Simulation summary

HSEsol gives an isolated sheet of vanadium disulfide a maximum local spin moment of 1.135 Bohr magnetons.
LDA+U predicts that CdCl2-type NiCl2 (R-3m) (-3% biaxial strain in the (0001) plane) has a maximum local spin moment of 1.663 Bohr magnetons. As measured, unstrained NiCl2 (CdCl2 type, R-3m) has an ordered moment of 2.11 μB (for Ni).
PBEsol predicts that Bi₂YGd (R3̄m) has a maximum local spin moment of 6.936 Bohr magnetons.
r2SCAN gives V₂LaCsO₇ (P4/mmm) a maximum local spin moment of 0.000 Bohr magnetons.
r2SCAN gives FeMnLi₂F₇ (Imm2) a maximum local spin moment of 4.530 Bohr magnetons.
PBE gives CaMn3Al9 (C2/m) a maximum local spin moment of 1.680 Bohr magnetons.
HSEsol predicts that V₃NbSe₈ (C2/m) has a maximum local spin moment of 1.711 Bohr magnetons.
PBEsol predicts that antiferrodistortive europium titanium oxide has a maximum local spin moment of 6.453 Bohr magnetons.
r2SCAN predicts that Fe₂MnIn₃O₉ (Cmcm) has a maximum local spin moment of 4.000 Bohr magnetons.
PBE gives grattarolaite (Fe₃PO₇) (remark: not the ground state) a maximum local spin moment of 3.996 Bohr magnetons. Measurements on it find an ordered moment of 4.3 μB (rhombohedral, non-centrosymmetric, powder, for Fe).
HSEsol gives a sheet of CoVS2Br2 (+1.5% biaxial strain in its plane) a maximum local spin moment of 1.916 Bohr magnetons.
r2SCAN gives Cu₃Mn₃O₈ (R3̄m) a maximum local spin moment of 3.310 Bohr magnetons.